According to GGA-PBEsol, α-aluminum has a volume of 16 Å³/atom. As measured, Al (Fm-3m) has a volume of 16.60 Å³/atom (diffraction).
According to PET-OMAD-S (machine-learned potential), Ba2HfO4 in I4/mmm has a volume of 16 Å³/atom.